{"formula": "PbSn2ZnS4", "sg": "#1", "case": "Al(Zn), 1 out of 4", "xc": "r2SCAN", "lattice parameter a [angstrom]": 3.911, "unit cell dimension b [angstrom]": 7.000, "c-axis lattice parameter [angstrom]": 8.052, "⟨d⟩ from the doped site to its 4 NNs [angstrom]": 2.273, "ΔV/V (per-atom volumes) [%]": 0.222}
{"formula": "HfCo2", "sg": "Fd-3m", "xc": "PBEsol", "lattice parameter a [angstrom]": 6.757, "experiment": "a = 6.898 Å (diffraction)"}
{"formula": "Sc6As2S", "sg": "C2/m", "xc": "r2SCAN", "lattice parameter a [angstrom]": 11.30, "unit cell dimension b [angstrom]": 3.748, "c-axis lattice parameter [angstrom]": 8.650, "calculated density [g cm⁻³]": 4.094, "⟨dNN⟩ [angstrom]": 2.637, "cell angle beta (conventional cell) [°]": 90.29}
{"formula": "YSc2N3", "sg": "#129", "xc": "HSE06", "lattice parameter a [angstrom]": 3.291, "c-axis lattice parameter [angstrom]": 13.85, "calculated density [g cm⁻³]": 4.888, "⟨dNN⟩ [angstrom]": 2.238, "shortest interatomic distance d_min [angstrom]": 2.192}
{"formula": "ordered Rb0.75K0.25H", "sg": "#221", "case": "O(H) (next to 2 K and 4 Rb), 1 out of 16", "xc": "r2SCAN", "lattice parameter a [angstrom]": 5.897, "⟨d⟩ from the doped site to its 6 NNs [angstrom]": 2.818, "ΔV/V (per-atom volumes) [%]": -1.619}
{"formula": "BaIr2In9", "sg": "P6/mmm", "case": "Sn substituting for In (10-fold site), 1 in 18", "xc": "r2SCAN", "lattice parameter a [angstrom]": 8.933, "c-axis lattice parameter [angstrom]": 4.354, "⟨d⟩ from the doped site to its 10 NNs [angstrom]": 3.190, "ΔV/V (per-atom volumes) [%]": 0.546}
{"formula": "KV3Sb5", "sg": "P6/mmm", "xc": "r2SCAN", "lattice parameter a [angstrom]": 5.452, "c-axis lattice parameter [angstrom]": 9.210}
{"formula": "Cu3As2O8", "sg": "P-1", "case": "Mo substituting for As, 1 in 4", "xc": "r2SCAN", "remark": "not the ground state", "lattice parameter a [angstrom]": 5.124, "unit cell dimension b [angstrom]": 5.470, "c-axis lattice parameter [angstrom]": 6.461, "⟨d⟩ from the doped site to its 4 NNs [angstrom]": 1.782, "ΔV/V (per-atom volumes) [%]": 2.945}
{"formula": "Al2PAs", "sg": "P1", "case": "Si substituting for As (site 4 of 4), 1 in 8", "xc": "r2SCAN", "lattice parameter a [angstrom]": 3.919, "unit cell dimension b [angstrom]": 6.800, "c-axis lattice parameter [angstrom]": 13.59, "⟨d⟩ from the doped site to its 4 NNs [angstrom]": 2.437, "ΔV/V (per-atom volumes) [%]": 0.098}
{"formula": "Ti4Cu2O", "sg": "#227", "case": "P(O), 1 out of 4", "xc": "r2SCAN", "lattice parameter a [angstrom]": 11.56, "⟨d⟩ from the doped site to its 6 NNs [angstrom]": 2.321, "ΔV/V (per-atom volumes) [%]": 4.684}
{"formula": "HfTa3C2", "sg": "#164", "case": "Y(Hf), 1 out of 6", "xc": "r2SCAN", "lattice parameter a [angstrom]": 6.314, "c-axis lattice parameter [angstrom]": 5.051, "⟨d⟩ from the doped site to its 3 NNs [angstrom]": 2.394, "ΔV/V (per-atom volumes) [%]": 1.150}
{"formula": "HfTiMoSi6", "sg": "#3", "case": "W(Hf), 1 out of 4", "xc": "r2SCAN", "lattice parameter a [angstrom]": 4.727, "unit cell dimension b [angstrom]": 6.539, "c-axis lattice parameter [angstrom]": 4.738, "⟨d⟩ from the doped site to its 10 NNs [angstrom]": 2.656, "ΔV/V (per-atom volumes) [%]": -1.668}
{"formula": "Co2Si", "sg": "#62", "case": "Pt(Co) (site 1 of 2), 1 out of 16", "xc": "r2SCAN", "lattice parameter a [angstrom]": 4.921, "unit cell dimension b [angstrom]": 3.732, "c-axis lattice parameter [angstrom]": 7.003, "⟨d⟩ from the doped site to its 13 NNs [angstrom]": 2.576, "ΔV/V (per-atom volumes) [%]": 2.725}
{"formula": "YAlGeO5", "sg": "Pbam", "case": "Zn substituting for Al, 1 in 4", "xc": "r2SCAN", "lattice parameter a [angstrom]": 7.242, "unit cell dimension b [angstrom]": 8.438, "c-axis lattice parameter [angstrom]": 5.631, "⟨d⟩ from the doped site to its 6 NNs [angstrom]": 1.999, "ΔV/V (per-atom volumes) [%]": 1.582}
{"formula": "Pd2B", "sg": "#58", "xc": "r2SCAN", "lattice parameter a [angstrom]": 4.715, "unit cell dimension b [angstrom]": 5.123, "c-axis lattice parameter [angstrom]": 3.152, "experiment": "a = 4.692, b = 5.127, c = 3.11 Å (diffraction, on the paper's own axes)"}
{"formula": "Ga3N2P", "sg": "P31m", "xc": "r2SCAN", "lattice parameter a [angstrom]": 5.905, "c-axis lattice parameter [angstrom]": 5.587}